DFT results

In the lab, BN (F-43m) shows a band gap of 6.0 eV (cubic, uncertainty 0.5 eV, X-ray emission spectra). Calculations on cubic BN with PW91 yield a calculated band gap of 4.53 eV.
Calculations on P4 Th1 Y1 (space group Pmn2_1) with r2SCAN meta-GGA yield a formation energy of -1.12 eV per atom.
With SevenNet-0 (machine-learned potential), we obtain for a neutral Ni vacancy in Co3NiSi4 (space group R3) (32-atom cell, from the pure elements) a formation energy of 0.99 eV.
With r2SCAN+D3(BJ), we obtain for a sheet of CdCl2 (space group R-3m) (1 layer) a cleavage energy of 0.19 J/m².
With DFT-LDA, we obtain for a neutral Br vacancy (site 1 of 3) in a sheet of Bi2In2As3Br3 (20-atom cell, from the pure elements) (remark: doubtful: it includes the strain energy of another functional's geometry) a formation energy of 2.31 eV.
Calculations on a neutral missing Si atom (site 2 of 4) in Mo3 Si8 W1 (space group C2/m) (36-atom cell) with DFT (PBEsol) yield a density of states within about 0.4 eV of the Fermi level of 0.320 states/eV per atom.
Calculations on Cd1 S4 Te1 Zn4 (space group R3m) with DFT (PBE) yield a shear modulus (Hill average) of 25.29 GPa, a Young's modulus (Hill average) of 66.23 GPa, an elastic constant C11 of 92.53 GPa, an elastic constant C12 of 41.80 GPa, an elastic constant C13 of 35.51 GPa and an elastic constant C33 of 112.0 GPa.
Calculations on Mg5 Zn1 (space group P-62m) with DFT (PBEsol) yield a resistivity times mean free path, ρλ (along c) of 9.603 10⁻¹⁶ Ω m² and an energy of mixing from Zn and Mg in the P63/mmc structure of 0.297 meV/atom.
Calculations on Ca substituting for Y in Nb1 O4 Y1 (space group P2/c) (1 in 4) with LDA+U (remark: doubtful: the moment doesn't fit the electron count, so bands are partly filled on this k-mesh) yield a net spin moment of the cell of 0.881 μB and a largest spin moment on one atom of 0.065 μB.
Calculations on B substituting for P in a sheet of P1 Te2 Ti2 (14.3% B) with DFT-LDA yield a density of states within about 0.4 eV of the Fermi level of 0.503 states/eV per atom.
Calculations on Hf1 N2 Ti1 (space group P4/mmm) with DFT (PBE) yield a formation energy of -1.82 eV per atom.
With DFT (PBE), we obtain for Al1 F8 Sc1 Tl2 (space group I4/mmm) (remark: doubtful: it includes the strain energy of another functional's geometry) an energy of mixing from TlAlF4 and TlScF4 in the P4/mmm structure of -7.298 meV/atom.
As measured, bulk TiO2 (brookite, Pbca) has a band gap of 3.0 eV. Calculations on the (010) surface of brookite (TiO2) (9.3 Å film) with DFT (PBE) yield a calculated band gap of 2.61 eV.
Experimentally, Ga1 S1 (P63/mmc) has an ionisation energy of 6.5 eV (ultraviolet photoemission in ultrahigh vacuum). Calculations on an isolated sheet of Ga1 S1 (space group P6_3mc) (2 layers) with HSE06@PBE yield an ionization energy of 6.40 eV.
With DFT (PBEsol), we obtain for the (11-20) surface of In2GaN2As (space group P3m1) (7.2 Å film) an electron affinity of 4.48 eV.
Calculations on hexagonal ReB2 (space group P6_3/mmc) with DFT-LDA yield a density of states within about 0.4 eV of the Fermi level of 0.224 states/eV per atom.
With PW91, we obtain for a thin film exposing the (001) face of Co (about 12 Å thick, with Ni for the outermost Co) a work function of 4.81 eV.
With PET-MAD-S 1.6 (machine-learned potential), we obtain for C1 N1 Ti2 (space group P4/mmm) a formation energy of -1.55 eV per atom.
Calculations on a neutral missing Mo atom (site 2 of 3) in Mo3 Pt1 Se8 (space group Pmm2) (24-atom cell, from the pure elements) with rev-vdW-DF2 (remark: doubtful: it includes the strain energy of another functional's geometry) yield a formation energy of 2.30 eV.
Experiment gives HgS (F-43m) a = 5.85 Å (cF8) and a density of 7.7 g/cm³ (zincblende, 300 K). Calculations on β-HgS (space group F-43m) with DFT (PBEsol) yield a lattice constant a of 5.885 Å, a density of 7.582 g/cm³, a mean distance to the nearest neighbour of 2.548 Å and a shortest distance between two atoms of 2.548 Å.
With r2SCAN meta-GGA, we obtain for a neutral missing O atom (site 2 of 2) in wurtzite-derived β-CuGaO2 (32-atom cell, from the pure elements) (remark: doubtful: it includes the strain energy of another functional's geometry) a formation energy of 2.98 eV.
With r2SCAN+D3(BJ), we obtain for an isolated sheet of Mo2 S5 Se3 W2 (space group Cm) (1 layer) a mean distance to the nearest neighbour of 2.431 Å, a height between the outermost atoms of 3.312 Å, a lattice constant a of 3.222 Å and a lattice constant b of 11.15 Å.
Calculations on the (11-20) surface of Al2 N1 P1 (space group R3m) (5.2 Å film) with HSE06 hybrid DFT yield a calculated band gap of 1.64 eV.
In experiments on ZrO2 (phase not stated), the electron affinity is 2.5 eV. With DFT (PBEsol), we obtain for the (100) surface of polar orthorhombic ZrO2 (5.3 Å film) an electron affinity of 3.63 eV.